First-principles data

crystal & symmetry & case & theory & remark & result & experiment \\
\hline
Hg7SSeTe5 & No. 8 & - & WC & - & enthalpy of formation -0.18 eV per atom & - \\
CGaRu$_3$ & Pm-3m, no. 221 & - & PET-OMat-S (machine-learned potential) & - & bulk modulus 241 GPa & - \\
BiO$_4$Sb & P2$_1$/c, no. 14 & -3% biaxial strain in the (001) plane & PBE+D3(BJ) & - & direction-averaged hole mass m$_h$ (harmonic mean) 1.572 mₑ & - \\
Ga$_4$NP$_3$ & P-4m2, no. 115 & +2.25% shear strain between [100] and [001] & PBE0@PBE & - & calculated E$_g$^dir 1.905 eV & - \\
KO$_6$ScZr$_2$ & Amm2, no. 38 & - & r²SCAN & - & cell volume per atom 14.1 Å^3/atom & - \\
MoNbS$_4$ & P-3m1, no. 164 & - & GFN1-xTB (tight binding) & doubtful: it relaxed to a cell whose proportions differ from the given one's by over 8% & cell volume per atom 17.0 Å^3/atom & - \\
GeSi9C4 & Cm & +1.5% biaxial strain in the (100) plane & r²SCAN & - & cell volume per atom 14.5 Å^3/atom & - \\
CuSbSr & P6$_3$/mmc, no. 194 & +2% uniaxial strain along [0001], other dimensions held & r²SCAN & - & strain energy E$_s$ 2.194 meV/atom; uniaxial tensile stress (negative in compression) 1.393 GPa & - \\
stannite Cu$_2$FeS$_4$Sn & - & - & PBE & - & average DOS within approximately ±0.2 eV of the Fermi level 0.343 states/eV per atom; spin polarisation in the vicinity of the Fermi level -59.89 %; largest local spin magnetic moment μ$_{spin}$ 3.116 Bohr magnetons & - \\
In3AlP4 & Amm2 & +1% uniaxial strain along [010] & PET-MAD-S 1.6 (machine-learned potential) & - & cell volume per atom 24.4 Å^3/atom & - \\
SrYCoO4 & Cmcm & Amm2 order with 78% unlike pairs & PW91 & - & magnetization M 0.13 μB per atom & - \\
HfTi3N4 & C2/m & -2% biaxial strain in the (100) plane & GFN1-xTB (tight binding) & - & strain energy E$_s$ 9.597 meV/atom; average in-plane stress (tensile positive) -8.803 GPa & - \\
H$_4$PbSr & P4/nmm, no. 129 & - & PBEsol+D3(BJ) & doubtful: it includes the strain energy of another functional's geometry & enthalpy of formation -0.18 eV per atom & - \\
BN & P-6m2, no. 187 & +1.6% biaxial strain in the (0001) plane & rev-vdW-DF2 & - & calculated E$_g$^dir 4.278 eV & BN (hexagonal (h-BN), P63/mmc): smallest direct gap = 6.45 eV (film, doped, 300 K, photocurrent excitation spectroscopy) \\
GeMoSiZr & Pmmm, no. 47 & at 12 GPa & rSCAN & - & average DOS within approximately ±0.2 eV of the Fermi level 0.489 states/eV per atom; avg. Fermi velocity v$_F$ 6.036 10⁵ m/s & - \\
AlInO$_3$ & R-3, no. 148 & - & r²SCAN & - & enthalpy of formation -2.57 eV per atom & - \\
Ga$_2$HgS$_4$ & Aem2, no. 39 & - & PBEsol & doubtful & nearest-neighbor distance averaged over all atoms 2.301 angstrom & - \\
CaO$_2$TeTi & P3m1, no. 156 & +6.75% shear strain between [0001] and [1-100] & SevenNet-0 (machine-learned potential) & - & strain energy E$_s$ 7.998 meV/atom; shear stress σ$_s$ 2.143 GPa & - \\
MgZnO2 & P3m1 & +2% biaxial strain in the (0001) plane & PBE & - & strain energy E$_s$ 5.715 meV/atom; average in-plane stress (tensile positive) 3.692 GPa & - \\
Al$_2$O$_6$SrZr & Imm2, no. 44 & - & PBE & - & cell volume per atom 10.6 Å^3/atom & - \\
NbO$_5$Ta & Immm, no. 71 & at 4.5 GPa & HSE06 & - & calculated E$_g$^dir 3.463 eV & - \\
GeO & - & isolated sheet & PBE & - & EA 3.20 eV & - \\
IrMo$_4$Pt$_3$ & Pmm2, no. 25 & -2.25% biaxial strain in the (001) plane & LDA & - & average DOS within approximately ±0.2 eV of the Fermi level 0.542 states/eV per atom; average in-plane stress (tensile positive) -16.73 GPa & - \\
HfO$_8$SiSn$_2$ & P3m1, no. 156 & - & PW91 & - & direction-averaged hole mass m$_h$ (harmonic mean) 2.877 mₑ & - \\
CoNiO$_2$ & R-3m, no. 166 & -3.6% biaxial strain in the (0001) plane & PBE & - & cell volume per atom 9.0 Å^3/atom & - \\
B2NP & Pmm2 & - & rev-vdW-DF2 & - & conduction-band effective mass 0.67 mₑ & - \\
alpha-BrNTi & - & -4.5% uniaxial strain along [001] & PBE+D3(BJ) & - & min. optical phonon freq. at Γ (imag. as negative) 79.36 cm-1 & - \\
orthorhombic SiSe2 & Ibam & -1.5% biaxial strain in the (001) plane & rev-vdW-DF2 & without LO-TO splitting & highest Γ-point phonon frequency 483 cm-1 & unstrained SiSe2 (bulk chain structure of edge-sharing tetrahedra, Ibam): highest zone-centre phonon = 515 cm⁻¹ (Raman) \\
O$_7$ScSi$_2$Y & C2, no. 5 & - & PBE & - & conduction-band effective mass 2.02 mₑ & - \\
ordered Ge$_{0.375}$Si$_{0.625}$ & P3m1, no. 156 & +3.6% shear strain between [1-100] and [11-20] & GFN1-xTB (tight binding) & - & strain energy E$_s$ 4.006 meV/atom; shear stress σ$_s$ 1.510 GPa & - \\
B3 OZn & - & - & PET-OMAD-S (machine-learned potential) & - & arithmetic mean of the Voigt and Reuss shear moduli 38.50 GPa; VRH Young's modulus 106.0 GPa; C11 169.1 GPa; C12 129.8 GPa; C44 60.27 GPa & OZn (P63mc): Young's modulus = 125 GPa (ceramic, approximate, extrapolated to zero porosity, ultrasonic velocity); OZn (wurtzite, P63mc): shear modulus = 46 GPa (Voigt average from measured single-crystal stiffnesses) \\
AsCaMn$_2$P & P3m1, no. 156 & at 8 GPa & PBE & doubtful & average DOS within approximately ±0.2 eV of the Fermi level 0.519 states/eV per atom & - \\